Simulation summary

Task: estimate the PBE result for the cesium copper niobium selenide Cs2CuNbSe4 in Fddd, #70 (remark: doubtful: it includes the strain energy of another functional's geometry).
Answer: formation energy -1.0 eV per atom

Task: estimate the PET-OMat-S (machine-learned potential) result for the calcium cobalt arsenide CaCo2As2 in I4/mmm, #139.
Answer: formation energy -0.6 eV per atom

Q: What does PW91 give for WSiC2 in P3m1 (remark: doubtful: it includes the strain energy of another functional's geometry)?
A: The formation energy is 0.2 eV per atom.

Q: What does PET-OMat-S (machine-learned potential) give for SnCd2Te3 in I4/mmm?
A: The formation energy is -0.3 eV per atom.

Task: estimate the PBE+D3(BJ) result for a 2D sheet of niobium(IV) oxide (NbO2) in P63/mmc, #194 (1L nanosheet).
Answer: formation energy -2.2 eV per atom

Q: What does PBE give for the sodium silver fluoride Na3Ag2F5 in Immm, #71?
A: The formation energy is -2.0 eV per atom.

Task: estimate the r2SCAN result for GeO16PbSi4Sn2 in Cm, #8.
Answer: formation energy -2.1 eV per atom

Q: What does PBE give for the hafnium zirconium titanium oxide HfZrTi2O8 in Pm, #6 (remark: doubtful: it includes the strain energy of another functional's geometry)?
A: The formation energy is -3.2 eV per atom.

Task: estimate the PBE result for LaNiAlSb in Pmn21.
Answer: formation energy -0.5 eV per atom

Task: estimate the PBE result for AlAsGaIn2Sb3 in Cm, #8.
Answer: formation energy -0.1 eV per atom

Q: What does MACE-MPA-0 (machine-learned potential) give for AuBi2 in Fm-3m?
A: The formation energy is 0.0 eV per atom.

Task: estimate the LDA result for GeIn2O7Si in Cm, #8 (remark: doubtful: it includes the strain energy of another functional's geometry).
Answer: formation energy -2.2 eV per atom

Task: estimate the MACE-MPA-0 (machine-learned potential) result for AsGa6P2Sb3 in P31m, #157.
Answer: formation energy -0.2 eV per atom

Task: estimate the PBE result for β-niobium subnitride in P-31m, #162.
Answer: formation energy -1.0 eV per atom
When it is measured, the formation enthalpy is -0.8832 eV/atom (298.15 K, combustion bomb calorimetry).

Q: What does SevenNet-0 (machine-learned potential) give for cristobalite-type germanium oxide in P41212, #92?
A: The formation energy is -1.7 eV per atom.
In experiments on GeO2 (phase not stated), the formation enthalpy is -580 kJ/mol (298 K).

Task: estimate the SCAN result for the indium aluminum antimonide InAlSb2 in R3m, #160 (remark: doubtful: it includes the strain energy of another functional's geometry).
Answer: formation energy -0.2 eV per atom